DFT results

Formula & Space group & Case & Functional & Remark & Result & experimental value \\
\hline
orthorhombic ScB$_{3}$O$_{6}$ & Ibam, no. 72 & temperature: 300 & Boltzmann equation in r²SCAN & - & r2SCAN BTE lattice thermal conductivity at 300 K, averaged over x, y and z 7.19 W/m·K; smallest principal value of the lattice thermal conductivity tensor at 300 K calculated with the r²SCAN functional 5.49 W/m·K; κ$_{ph}$ anisotropy (most conductive over least conductive direction) at T = 300 K in r2SCAN 1.8; mean relative phonon linewidth at 300 K (r2SCAN) 2.0 %; proportion of κ$_{L}$ due to wave-like phonon tunnelling at 300 K (Boltzmann equation, r2SCAN) 8.17 % & - \\
orthorhombic CuPS & Pnma, no. 62 & - & Boltzmann equation in r²SCAN & without scattering by electrons & r2SCAN BTE lattice thermal conductivity at 300 K, averaged over x, y and z 9.97 W/m·K & - \\
Ga4SnSb2Te & I-4 & temperature: 300, grain: 20 & Boltzmann equation in r²SCAN+rVV10 & - & r2SCAN BTE lattice thermal conductivity at 300 K, averaged over x, y and z 13.12 W/m·K; lattice thermal conductivity along the least conductive direction at 300 K (BTE, r2SCAN) 12.71 W/m·K; ratio of κ$_{L}$ in the most conductive direction to that in the least conductive at 300 K (Boltzmann transport, r²SCAN) 1.05; r2SCAN Boltzmann-equation mean phonon linewidth relative to frequency at 300 K 0.80 %; proportion of κ$_{L}$ due to wave-like phonon tunnelling at 300 K (Boltzmann equation, r2SCAN) 1.00 %; average lattice thermal conductivity at 300 K for a grain size of 20 nm (r2SCAN+rVV10) 2.74 W/m·K & - \\
InSe & P63mc & temperature: 300 & Boltzmann equation in r²SCAN+rVV10 & - & r2SCAN BTE lattice thermal conductivity at 300 K, averaged over x, y and z 7.88 W/m·K; lattice thermal conductivity along the least conductive direction at 300 K (BTE, r2SCAN) 1.08 W/m·K; ratio of κ$_{L}$ in the most conductive direction to that in the least conductive at 300 K (Boltzmann transport, r²SCAN) 10.47; r2SCAN Boltzmann-equation mean phonon linewidth relative to frequency at 300 K 0.89 %; proportion of κ$_{L}$ due to wave-like phonon tunnelling at 300 K (Boltzmann equation, r2SCAN) 0.81 % & InSe (R3m): thermal conductivity = 0.76 W/(m K) (along c, 295 K, time-domain thermoreflectance) \\